Calculated properties

K2ZnTe2 in I4/mmm was studied in HSE06, where its computed VBM–CBM gap equals 2.52 eV. Measurements on K2ZnTe2 (Ibam) find a band gap of 3.0 eV (powder, optical). the strontium ruthenium rhodium silicide Sr2Ru3RhSi4 in P-4m2, #115 was studied in r2SCAN, where its computed VBM–CBM gap equals 0.00 eV. the yttrium manganese hydride Y2MnH6 in Fm-3m, #225 was studied in r2SCAN, where its computed VBM–CBM gap equals 0.00 eV. BeCN2 in I-42d, #122 was studied in DD-r2SCANH, where its computed VBM–CBM gap equals 7.11 eV. Within GW (G0W0@r2SCAN), rubidium hexafluorosilicate in Fm-3m, #225 is found to have a computed VBM–CBM gap of 12.70 eV. the calcium phosphide Ca5P8 in C2/m, #12 was studied in HSE06, where its computed VBM–CBM gap equals 1.88 eV. the lanthanum copper sulfide LaCuS2 in P2_1/c, #14 was studied in HSE06, where its computed VBM–CBM gap equals 2.20 eV. KHg2 intermetallic in P6_222, #180 (no spin) was studied in r2SCAN, where its computed VBM–CBM gap equals 0.00 eV. In experiments on KHg2 (Imma), the band gap is 0 eV (a metal, no gap). strontium hydride in P6_3/mmc, #194 was studied in HSE06, where its computed VBM–CBM gap equals 2.17 eV. Within HSEsol, KYGeS4 in P21 is found to have a computed VBM–CBM gap of 3.43 eV. When it is measured, the band gap is 3.15 eV. Within HSE06, Bi2CsBS5 in P2_1/m, #11 is found to have a computed VBM–CBM gap of 2.07 eV. Within r2SCAN, Mn2FeGe2 in Pnma is found to have a computed VBM–CBM gap of 0.00 eV. the barium vanadium hydride BaV2H6 in P6/mmm, #191 was studied in r2SCAN, where its computed VBM–CBM gap equals 0.00 eV. the rubidium silver sulfide RbAg5S3 in P4/nbm, #125 was studied in HSE06, where its computed VBM–CBM gap equals 0.35 eV. the calcium nickel germanide CaNi2Ge2 in I4/mmm, #139 was studied in PBEsol, where its computed VBM–CBM gap equals 0.00 eV. Within HSE06, RbGeH3 in P21/m is found to have a computed VBM–CBM gap of 3.17 eV.